Simulation summary

compound; space group; system; method; calculated band gap [eV]; observed
orthorhombic ordered PbSe0.5Te0.5; Pmn21; (1 0 0) facet, 6.8 Å thick film; TM; 0.6; bulk PbSe0.5Te0.5 (alloy, Fm-3m): band gap = 0.3 eV (300 K, optical gap)
Fe3Co4; -; film, in (001) orientation,, ~10 Å thick ({100} of the parent cubic lattice), outermost Co replaced by Pd; WC; 0.0; -
tetragonal KNaCdSnS4; I-4; (1 0 0) facet, 17.4 Å thick film; HSE06; 2.9; -
PtTe; P42/mmc; -; mBEEF; 0.0; PtTe (R-3m): band gap = 0 eV (a metal, no gap)
tetragonal LaPd4Ge2; P42/mnm; -; HSE06; 0.0; -
monoclinic RbTlIn2Cl4; P2/m; -; HSE06; 3.0; -
monoclinic Ca2Bi2SbPO8; Cm; -; HSE06; 3.2; -
RuIr2Co2; -; (0001) film, about 10 Å thick (on the ordered crystal's own axes), with Ag for the outermost Ir; PBEsol+DMFT; 0.0; -
monoclinic Ca2Cu2Ga; C2/c; (0 1 0) facet, 8.3 Å thick film; HSE06; 0.0; -
Co2Si-type Pd2Sn; -; -; r²SCAN; 0.0; band gap = 0 eV (C37, a metal, no gap)
monoclinic Sc3ZrO6; P21/m; -; HSE06; 0.0; -
cubic V3Ru; Fm-3m; (1 1 0) facet, 4.2 Å thick film; r²SCAN+SOC; 0.0; -
monoclinic LaCuO3; P21/c; (0 0 1) facet, 12.5 Å thick film; HISS; 3.3; -
rhombohedral ordered Cd0.75Zn0.25S0.25Te0.75; R3m; (11-20) facet, 11.0 Å thick film; HSE06; 2.1; -
Sr3SeS2; P-3m1; -; r²SCAN+SOC; 2.6; -
hexagonal ScZrSnC; P-6m2; (11-20) facet, 5.0 Å thick film; PBEsol; 0.0; -